{"formula": "L12 Pt3Hf", "sg": "Pm-3m, cubic", "xc": "vdW-DF-cx", "Poisson's ratio νH in the Hill approximation": 0.293, "longitudinal wave velocity of the polycrystalline aggregate [km/s]": 4.570, "shear sound speed (polycrystalline) [km/s]": 2.471, "Debye temperature from elastic constants [K]": 326.1}
{"formula": "AlCd3Ni4", "sg": "I4/mmm, tetragonal", "case": "on the lattice of Pd4Cd3Al", "xc": "PBEsol", "remark": "doubtful", "Poisson's ratio νH in the Hill approximation": 0.314, "longitudinal wave velocity of the polycrystalline aggregate [km/s]": 3.511}
{"formula": "fcc Ni", "xc": "PBEsol", "remark": "doubtful", "Poisson's ratio νH in the Hill approximation": 0.298, "longitudinal wave velocity of the polycrystalline aggregate [km/s]": 6.258, "measured": "Poisson's ratio 0.31 (fcc), longitudinal speed of sound 6.04 km/s (polycrystal, 295 K)"}
{"formula": "PtLuLiGe", "sg": "F-43m, cubic", "case": "on the lattice of LiLuNiGe", "xc": "PBEsol", "Poisson's ratio νH in the Hill approximation": 0.328, "longitudinal wave velocity of the polycrystalline aggregate [km/s]": 4.735, "shear sound speed (polycrystalline) [km/s]": 2.393, "Debye temperature from elastic constants [K]": 328.0}